1. monoclinic MoWO6 [P21, monoclinic], +3% uniaxial strain parallel to [100]: PBEsol (remark: doubtful) hole effective mass m_h* harmonically averaged over directions 2.897 m0
2. Sn3TiS8, isolated sheet: r2SCAN hole effective mass m_h* harmonically averaged over directions 0.347 m0
3. wurtzite H4NF: PBEsol (remark: doubtful) hole effective mass m_h* harmonically averaged over directions 5.533 m0
4. α-SnSe [Pnma], +1.5% shear strain between [001] and [100]: LDA hole effective mass m_h* harmonically averaged over directions 0.246 m0; vs measured: unstrained SnSe (Pnma): hole mass = 0.35 m_e (photoemission)
5. Ba2LaNbO6 [C2/m], -0.8% biaxial strain in the (010) plane: r2SCAN (remark: doubtful) hole effective mass m_h* harmonically averaged over directions 1.608 m0
6. LiGaO2 [I41/amd]: TPSS hole effective mass m_h* harmonically averaged over directions 1.442 m0
7. cubic cesium lead trifluoride, +1.5% uniaxial strain parallel to [001]: PBEsol hole effective mass m_h* harmonically averaged over directions 0.323 m0, energy difference ΔE with respect to the unstrained lattice 0.988 meV/atom, uniaxial stress (+ tensile, − compressive) 1.194 GPa
8. orthorhombic AuLa4LiO8 [Cmmm, orthorhombic], +4.5% uniaxial strain parallel to [001]: PBEsol (remark: doubtful) hole effective mass m_h* harmonically averaged over directions 4.054 m0
9. hexagonal stannic oxide [P6222, hexagonal]: PBEsol (remark: doubtful) hole effective mass m_h* harmonically averaged over directions 6.633 m0
10. orthorhombic PbCs2O3 [Cmc21, orthorhombic], at p = 4 GPa: TPSS (remark: doubtful) hole effective mass m_h* harmonically averaged over directions 2.721 m0
11. MgTeO4 [Cmcm]: LDA (remark: doubtful) hole effective mass m_h* harmonically averaged over directions 2.573 m0
12. Li6NbAsO8 [P2], +2% uniaxial strain along [010]: PBEsol hole effective mass m_h* harmonically averaged over directions 1.930 m0, energy difference ΔE with respect to the unstrained lattice 1.382 meV/atom, uniaxial stress (+ tensile, − compressive) 2.526 GPa
13. monoclinic GaInSc2S6 [Cm, monoclinic], (001) plane strained biaxially by +2%: PBEsol hole effective mass m_h* harmonically averaged over directions 0.717 m0, energy difference ΔE with respect to the unstrained lattice 4.149 meV/atom, direction-averaged in-plane stress σ_ip (positive for tension) 1.620 GPa
14. trigonal Hf3S4Se2 [P3m1, trigonal]: PBE+D3(BJ) hole effective mass m_h* harmonically averaged over directions 0.304 m0, total energy with respect to the P-3m1 configuration with 33% unlike-atom pairs -0.094 meV/atom
15. monoclinic In3Sc2YN6 [C2, monoclinic]: LDA hole effective mass m_h* harmonically averaged over directions 0.728 m0
16. tetragonal TiZrSn2O6 [P4/mmm, tetragonal]: PBE hole effective mass m_h* harmonically averaged over directions 0.372 m0
17. YGaN2 [R-3m]: WC hole effective mass m_h* harmonically averaged over directions 0.675 m0
18. monoclinic SnNa4O3 [Cc, monoclinic], (100) plane strained biaxially by -0.8%: PBEsol+D3(BJ) hole effective mass m_h* harmonically averaged over directions 2.104 m0, energy difference ΔE with respect to the unstrained lattice 0.377 meV/atom, direction-averaged in-plane stress σ_ip (positive for tension) -0.660 GPa
19. antifluorite sodium selenide [Fm-3m, cubic], (110) plane strained biaxially by +1%: PBEsol (remark: doubtful) hole effective mass m_h* harmonically averaged over directions 0.789 m0
20. orthorhombic Hf2SrPbO6 [Pmm2, orthorhombic]: PBE (remark: doubtful) hole effective mass m_h* harmonically averaged over directions 1.721 m0
21. KLiMn3O6 [C2], at 4 GPa: PBE+U (remark: doubtful) hole effective mass m_h* harmonically averaged over directions 7.468 m0
22. orthorhombic Zn2LiNa3S4 [Imm2, orthorhombic], at p = 20 GPa: LDA (remark: doubtful) hole effective mass m_h* harmonically averaged over directions 0.609 m0
23. monoclinic InGaB2N4 [Cm, monoclinic]: PBEsol hole effective mass m_h* harmonically averaged over directions 0.686 m0
24. trigonal Cu3CsS2 [P-3m1, trigonal], -3% uniaxial strain parallel to [1-100]: PBE hole effective mass m_h* harmonically averaged over directions 0.709 m0, energy difference ΔE with respect to the unstrained lattice 1.557 meV/atom, uniaxial stress (+ tensile, − compressive) -0.531 GPa